At the DFT (PBEsol) level, PtSnMn2Cu4S8 (#38) shows a density of states within about 0.4 eV of the Fermi level of 0.424 states/eV per atom, a spin polarisation near the Fermi level of 28.92 %, a largest spin moment on one atom of 3.287 μB and an energy of mixing from Cu2MnSnS4 and Cu2MnPtS4 in the I-42m structure of 7.940 meV/atom. According to DFT (r2SCAN), zinc-blende InSb (#216) has a formation energy of -0.2 eV/atom. In the lab, it shows a formation enthalpy of -30.5 kJ/mol.